Task: estimate the hybrid DFT (HSE06) result for LiTiPtGa (F-43m).
Answer: formation energy -0.92 eV per atom

Q: What does PET-OMAD-S (machine-learned potential) give for WCd6 (Fm-3m)?
A: The volume is 20.8 Å³ per atom.

Task: estimate the DFT (r2SCAN) result for ordered In0.5Ga0.5P0.5As0.5 (Cm) (+3% uniaxial strain along [001], other dimensions held).
Answer: mean distance to the nearest neighbour 2.465 Å, shortest distance from In to its first shell of neighbours 2.540 Å and longest distance from In to its first shell of neighbours 2.650 Å

Q: What does DFT (PBEsol) give for MgInSnSb (P4mm)?
A: The density of states within about 0.2 eV of the Fermi level is 0.397 states/eV per atom and the mean Fermi velocity is 9.369 10⁵ m/s.

Task: estimate the DFT (r2SCAN) result for URuSb2 (P4/nmm).
Answer: magnetic moment 0.57 μB per atom

Task: estimate the WC result for AgInSn (C2/m).
Answer: density of states within about 0.2 eV of the Fermi level 0.461 states/eV per atom

Task: estimate the MACE-MPA-0 (machine-learned potential) result for Ti2Cr2C3N (R-3m).
Answer: volume 8.9 Å³ per atom

Task: estimate the DFT (PBEsol) result for V3Se4 (P-1) (+2.25% uniaxial strain along [100]).
Answer: density of states within about 0.4 eV of the Fermi level 0.623 states/eV per atom, largest spin moment on one atom 1.607 μB, energy relative to the unstrained cell 3.725 meV/atom and uniaxial stress, positive in tension 3.047 GPa

Task: estimate the PET-MAD-S 1.6 (machine-learned potential) result for Na2AlF5 (Immm).
Answer: lowest optical phonon at the zone centre (negative if imaginary) 135.5 cm⁻¹

Q: What does DD-r2SCANH give for ordered Ga0.8Al0.2P (I-4m2) (at 1.5 GPa)?
A: The onset of strong absorption (10 per μm) is 3.647 eV, the reflectance at 589 nm is 26.25 %, the refractive index at 589 nm is 3.101, the extinction coefficient at 589 nm is 0.000 and the extinction coefficient at 193 nm is 2.977.

Task: estimate the r2SCAN+D4 result for Cu5PO4Te (P4/nmm).
Answer: formation energy -0.93 eV per atom

Task: estimate the DFT (r2SCAN) result for C4H12Cl2CoN20 (P4nc) (at 16 GPa).
Answer: largest spin moment on one atom 0.856 μB

Task: estimate the PET-OMat-S (machine-learned potential) result for Ta3NbMo4 (P4/mmm).
Answer: lowest optical phonon at the zone centre (negative if imaginary) 101.9 cm⁻¹

Q: What does DFT (PBEsol) give for ordered Sr0.5Ca0.5N2 (C2)?
A: The formation energy is -0.63 eV per atom.

Q: What does WC give for ordered Ta0.5Nb0.5W (Fm-3m)?
A: The bulk modulus is 255 GPa.

Q: What does G0W0+BSE give for ordered Sn0.5Si0.5O2 (F-43m)?
A: The binding energy of the lowest direct exciton is 1.818 eV, the energy of the lowest bright exciton is 5.960 eV and the refractive index at 589 nm with excitons is 1.440.

Q: What does DFT-LDA give for Sc3SbSe2Te4 (Pm)?
A: The electron effective mass is 0.66 electron masses.

Q: What does DFT (r2SCAN) give for ordered Sc4.5Al1.5N (P-3m1) (at 16 GPa) (remark: doubtful: the average over energy may be far from the value at the Fermi level itself, and can even change the other way)?
A: The density of states within about 0.4 eV of the Fermi level is 0.681 states/eV per atom.

Q: What does DFT (r2SCAN) give for cubic spinel MgMn2O4?
A: The density of states within about 0.4 eV of the Fermi level is 0.517 states/eV per atom, the spin polarisation near the Fermi level is 99.99 % and the largest spin moment on one atom is 3.821 μB.

Task: estimate the DFT (PBEsol) result for Ni2PbGa2 (P63/mmc) (on the lattice of Pt2PbGa2).
Answer: density of states within about 0.2 eV of the Fermi level 0.517 states/eV per atom, shear modulus (Hill average) 23.76 GPa, Young's modulus (Hill average) 59.33 GPa, elastic constant C11 63.59 GPa, elastic constant C12 28.84 GPa and elastic constant C13 26.90 GPa

Q: What does hybrid DFT (HSE06) give for V2NbGa2 (P4/mbm) (-0.8% uniaxial strain along [110])?
A: The computed band gap is 0.00 eV.

Task: estimate the hybrid DFT (HSE06) result for HfFePd6 (P4/mmm) (-1.6% biaxial strain in the (001) plane).
Answer: computed band gap 0.00 eV

Task: estimate the SCAN+rVV10 result for In2Au4SbBi (Fmmm) (remark: doubtful: it relaxed to a cell whose proportions differ from the given one's by over 8%).
Answer: density of states within about 0.2 eV of the Fermi level 0.414 states/eV per atom

Task: estimate the DFT (r2SCAN) result for AgAu2Sb (Pmmm) (remark: doubtful).
Answer: mean Fermi velocity 11.17 10⁵ m/s

Task: estimate the PET-OMAD-S (machine-learned potential) result for Y8Te3 (C2/m) (+1% biaxial strain in the (100) plane).
Answer: volume 29.0 Å³ per atom

Task: estimate the DFT (PBEsol) result for Sc3Fe2Cu6Ni (R-3m).
Answer: magnetic moment 0.32 μB per atom

Task: estimate the DFT (PBEsol) result for GeSiO4 (Cmmm) (on the lattice of SnSiO4).
Answer: mean distance to the nearest neighbour 1.893 Å and mean distance from the Ge site to its 6 nearest neighbours 1.976 Å

Task: estimate the hybrid DFT (HSE06) result for PtCoPb2O6 (R-3).
Answer: magnetic moment 0.32 μB per atom

Q: What does DFT (r2SCAN) give for half-Heusler YNiSb?
A: The volume is 21.2 Å³ per atom.
In experiments on YNiSb (F-43m), the volume is 20.96 Å³/atom (diffraction).

Task: estimate the hybrid DFT (HSE06) result for MoAsP (Pca21).
Answer: volume 15.5 Å³ per atom

Q: What does hybrid DFT (HSE06) give for LaPdZn (Pnma) (+1% uniaxial strain along [001])?
A: The density of states within about 0.4 eV of the Fermi level is 0.498 states/eV per atom, the energy relative to the unstrained cell is 0.362 meV/atom and the uniaxial stress, positive in tension is 0.503 GPa.

Q: What does DFT (PBEsol) give for InCdTiCl6 (P312)?
A: The lattice constant a is 6.597 Å, the density is 3.301 g/cm³ and the mean distance to the nearest neighbour is 2.505 Å.